First-principles data

tetragonal Ag2 Sb2 Sr1 in I4/mmm, antimony-121 Mössbauer spectra by r2SCAN+rVV10 => Sb isomer shift relative to InSb -0.06 mm/s, quadrupolar coupling constant at the Sb nucleus -12.04 mm/s, electric field gradient V_zz at Sb 27.5 ×10²¹ V/m², antimony electric field gradient (EFG) asymmetry parameter 0.00
triclinic C₆H₈Li₂O₁₀S₂ in P1̄ by r2SCAN+rVV10 => occupation n_1s per H atom 0.4, occupied H 1s band centre relative to the VBM -7.15 eV, occupation n_2p per C atom 2.8, occupied C 2p band centre relative to the VBM -5.08 eV, occupation n_2p per O atom 4.9, occupied O 2p band centre relative to the VBM -4.06 eV
tetragonal In₂S₃ by r2SCAN => shear modulus 22.3 GPa, elastic modulus (E) 59.2 GPa, transverse contraction ratio 0.33, crystallographic density D_x 4.50 g/cm³, K 57.1 GPa, universal elastic anisotropy (A_U) 1.5 [observed: density 4.63 g/cm³, bulk modulus 63 GPa (powder, high-pressure X-ray diffraction)]
monoclinic Cs2 Ir1 K2 O6 in C2/m by r2SCAN => electron effective mass 5.70 m₀
perovskite CuSeO₃ in Pnma by r2SCAN => local magnetic moment on Cu 0.66 Bohr magnetons [observed: CuSeO3 (monoclinic, P21/c): ordered moment 0.46 μB (for Cu, 1.5 K, neutron diffraction)]
monoclinic P2 Se6 Tl1 Y1 in P2₁ by r2SCAN+rVV10 => occupied Se 4p band centre relative to the VBM -2.58 eV
monoclinic Fr1 Ga1 S2 in C2/c by r2SCAN+SOC => valence-band spin splitting 0.00 meV, α (VB spin splitting) 0.00 eV Å, energy separation of the spin-split conduction bands 0.00 meV, linear spin-splitting coefficient of the conduction band 0.00 eV Å
monoclinic Cl2 Ni1 O6 Se2 Sr2 in P2₁/c by r2SCAN+U => occupation n_3d per Ni atom 8.2, occupied Ni 3d band centre relative to the VBM -2.49 eV, occupation n_4p per Se atom 2.1, occupied Se 4p band centre relative to the VBM -4.80 eV, occupation n_3p per Cl atom 5.7, occupied Cl 3p band centre relative to the VBM -1.42 eV